First-principles data

trigonal Ta3TiC2Sn2 (P3m1, trigonal), point defect Ta_i^×, vs. pure elements, 32 atoms/cell / r2SCAN+SOC / formation energy E_f: 6.84 eV
monoclinic GaInS2 (Cm, monoclinic), two-dimensional structure, 3-layer slab / mBEEF (remark: doubtful) / ionization energy: 5.80 eV
(110) tetragonal PtIrW2 surface (P4/mmm, tetragonal), slab thickness = 3.9 Å / HSE12s (remark: doubtful) / electronic DOS in a window of about ±0.2 eV centered on the Fermi energy: 0.441 states/eV per atom
Rb3HCl2, (11-20) film, about 9 Å thick ({110} on the underlying cubic axes), with Tl for the outermost Rb / HSE / calculated minimum direct energy gap: 3.722 eV
Cu2V, (101)-oriented film, ~10 Å slab cut parallel to {331} of the cubic parent structure, with Ni occupying the outermost Cu sites / GGA-PBEsol / average nearest-neighbour interatomic distance: 2.440 Å / distance between the outermost atomic planes: 8.732 Å / first-neighbor distance from a substitutional site to the film's host atoms: 2.414 Å
Zr8ZnN4 (P-1), neutral N vacancy, 26-atom cell / HSE / electronic DOS in a window of about ±0.4 eV centered on the Fermi energy: 0.469 states/eV per atom
monoclinic Na2KPO3S (Cm, monoclinic) / GGA-PBEsol / calculated maximum gap around the Fermi energy: 3.922 eV / calculated highest occupied to lowest unoccupied eigenvalue gap: 3.922 eV
tetragonal Cs2TeCl4Br2 (I4/mmm, tetragonal) / rSCAN (remark: doubtful: it includes the strain energy of another functional's geometry) / heat of formation: -1.44 eV per atom
ferrous pseudobrookite (Ti2FeO5) / HSE / volume per atom: 11.5 A^3/atom [expt.: volume = 11.62 Å³/atom (diffraction)]
monoclinic CuKH2 (C2/m, monoclinic), point defect Ag_Cu, 1 of 8 replaced / HSE / calculated maximum gap around the Fermi energy: 2.188 eV / calculated highest occupied to lowest unoccupied eigenvalue gap: 2.188 eV
triclinic V2O5 (P-1, triclinic), point defect As_V (5-fold site), 1 of 8 replaced / HSE / calculated maximum gap around the Fermi energy: 2.884 eV / calculated highest occupied to lowest unoccupied eigenvalue gap: 2.884 eV [expt.: undoped V2O5 (Pmmn): band gap = 2.34 eV]
ScSbNi2O6 (R3), V substituting for Ni (site 2 of 2), 1 in 8 / GGA-PBEsol / substitution energy E_sub: -2.58 eV
hexagonal Al3PdNb2 (P6_3/mmc, hexagonal), point defect Ti_Nb, 1 of 12 replaced / PET-MAD-S 1.6 (machine-learned potential) / substitution energy E_sub: 0.09 eV
AgNbSe3 (Cmcm) / HSE (remark: doubtful: it includes the strain energy of another functional's geometry) / heat of formation: -0.66 eV per atom
(10-10) hexagonal Ga6Au3Sr2 surface (P-62m, hexagonal), slab thickness = 6.8 Å / GGA-PBEsol / work function φ: 3.46 eV
L12 Ni3Mn, point defect In_Mn, 1 of 8 replaced / PBEsol+DMFT / maximum long-time d-shell magnetic moment in the paramagnetic phase: 3.489 μ_B / max. instantaneous d moment: 3.659 μ_B